formula  symmetry  system  experiment  theory  theoretical band gap [eV]
nevskite (BiSe)  -  -  -  LAK  0.00
Ca3PbF8  Pm-3m  -  -  PBE0@PBE  7.26
Ag5CuSn2  Pm  +1.12% shear strain between [001] and [010]  -  PBE+D3(BJ)  0.00
Ba3CdF8  Pm  +2.4% uniaxial strain along [100], other dimensions held  -  HSE06@PBE  6.88
InGaAl2AsSb3  Pm  -1% uniaxial strain along [010]  -  PBEsol  0.00
ordered MoSe1.5Te0.5  P3m1  -  MoSe1.5Te0.5 (alloy, P63/mmc): optical gap = 1.42 eV (1 layer, photoluminescence peak)  LDA (VWN)  0.53
La2ScAlO6  R-3  -1% biaxial strain in the (0001) plane  -  PBE  4.49
In6P5As  C222  -2.4% biaxial strain in the (001) plane  -  HSE06@PBE  1.08
ZrSe3  P2_1/m  +0.75% uniaxial strain along [100]  unstrained ZrSe3 (ZrSe3 type, P21/m): optical gap = 1.2 eV (optical absorption)  r2SCAN+D3(BJ)  0.65
SnCSi2O8  C2  -1.5% biaxial strain in the (001) plane  -  PBEsol0  5.42
ZrSi2  Fddd  +3% biaxial strain in the (001) plane  unstrained ZrSi2 (Cmcm): band gap = 0 eV (metallic, no gap)  PBEsol  0.00
ordered Sn0.25Ge0.75O  Pm  -  -  HSE03  1.44
monoclinic HfO2  -  +1.5% biaxial strain in the (001) plane  unstrained HfO2 (monoclinic, P21/c): band gap = 6.0 eV (approximate)  PBE  3.95
PbSrHfSnO6  Pmmm  -  -  SCAN  3.64
BaSrTi2O6  Fm-3m  -  Ba0.5Sr0.5TiO3 (alloy, Pm-3m): optical gap = 3.2 eV (film, spin-coated at 8000 rpm on Si, annealed at 850 C, Tauc plot from reflectance)  GW (G0W0@PBE)  3.35
Sc2AlN3  C2/c  +1.5% biaxial strain in the (100) plane  -  PBEsol  0.40